SnTlRbF6 (P3m1) was studied in DFT-PBE, where its density ρ equals 5.240 g/cm3, its average nearest-neighbour interatomic distance equals 2.237 angstrom, its unit-cell parameter a equals 6.193 angstrom, its lattice constant c equals 4.987 angstrom and its mean distance between the rubidium site and the 9 closest atoms equals 3.091 angstrom.

Within PBE+U, Mn2Cs4O5 (Cm) is found to have a formation energy of -1.62 eV/atom.

Within DFT-PBEsol, RuCoNi2Si8 (Cm) is found to have a formation energy of -0.48 eV/atom.

Zn4Te3Se (Pm-3m) was studied in SevenNet-l3i5 (machine-learned potential) (remark: without LO-TO splitting), where its highest Γ-point phonon frequency equals 122 1/cm.

Within GW (G₀W₀@PBE), half-Heusler CoTiAs (F-43m) is found to have a calculated energy band gap of 1.53 eV.

Li2SbNbO6 (R-3) was studied in CHGNet 0.3.0 (machine-learned potential) (remark: without LO-TO splitting), where its highest Γ-point phonon frequency equals 808 1/cm.

Within GW (G₀W₀@PBE), zinc-blende ZnS (F-43m) (+1.6% uniaxial strain along [111]) is found to have a calculated energy band gap of 3.25 eV. When unstrained ZnS (sphalerite, F-43m) is measured, the band gap is 3.67 eV.

Within revPBE, TaMo (Pm-3m) is found to have a density of states within about 0.2 eV of the Fermi energy of 0.656 states/eV per atom and an average v_F of 7.244 10⁵ m/s.

Within LAK, TaLaN2F2 (Cmc2_1) (+1.12% shear strain between [001] and [010]) is found to have a calculated lowest direct band-gap energy E_dir of 3.197 eV.

rock-salt YSb (Fm-3m) was studied in DFT-PBE, where its V/N equals 29.8 Å³ per atom. In experiments on it, the volume is 29.28 Å³/atom (diffraction).

Within PBE0, tetragonal TiPbO3 (P4mm) (at 10 GPa) is found to have a calculated energy band gap of 3.38 eV.

SnGeS2 (R-3m) was studied in DFT-PBEsol (remark: doubtful: it includes the strain energy of another functional's geometry), where its formation energy equals -0.34 eV/atom.

Within DFT-PBEsol, TiYRbO4 (I4mm) (on the lattice of RbLaTiO4) is found to have a lowest Γ-point phonon frequency excluding acoustic modes (imaginary reported as negative) of -161.1 1/cm and a ⟨ε_∞⟩ of 4.083.

Zn2MgTe3 (Pmm2) was studied in HSE06@PBE, where its calculated energy band gap equals 2.15 eV.

Within DFT-PBE, a 2D form of MoSSe (+1% biaxial strain in its plane) is found to have an average nearest-neighbour interatomic distance of 2.465 angstrom, a distance between the outermost atomic planes of 3.210 angstrom, a minimum first-shell coordination distance d_min of S of 2.427 angstrom and a distance from S to its farthest first-shell neighbor of 2.427 angstrom.

Ti3NbO8 (P2/m) (+0.5% biaxial strain in the (010) plane) was studied in WC (remark: doubtful), where its density of states within about 0.4 eV of the Fermi energy equals 0.313 states/eV per atom.

wurtzite CuCl (P6_3mc) (-2% uniaxial strain along [1-100]) was studied in hybrid DFT (HSE06), where its calculated energy band gap equals 2.38 eV. Experiment gives unstrained CuCl (F-43m) a band gap of 3.3 eV (at the zone centre).

A 2D form of NbTe2 (on the lattice of VTe2) was studied in DFT-PBE, where its workfunction equals 4.61 eV.

Within PBE+U, GdSiNO2 (P6_3/mcm) is found to have a unit-cell parameter a of 7.185 angstrom and a lattice constant c of 9.444 angstrom.

Within MACE-MPA-0 (machine-learned potential), ZnMnO2 (P3m1) (remark: not the ground state; without LO-TO splitting) is found to have a highest Γ-point phonon frequency of 465 1/cm.

Ta3NbSi4 (Pmm2) was studied in PET-OMat-S (machine-learned potential), where its Voigt–Reuss–Hill shear modulus equals 54.91 GPa and its Hill Young's modulus E_H equals 148.9 GPa.

Within WC, WHf2SiO8 (Pm) (remark: doubtful: a missing or small moment may come from starting with too little spin, or none) is found to have a density of states within about 0.4 eV of the Fermi energy of 0.211 states/eV per atom.

Within BLYP, MoWSi4 (C2/m) is found to have a density of states within about 0.2 eV of the Fermi energy of 0.091 states/eV per atom.

SnZnO2 (P4mm) was studied in HSE06@PBE, where its calculated lowest direct band-gap energy E_dir equals 2.487 eV.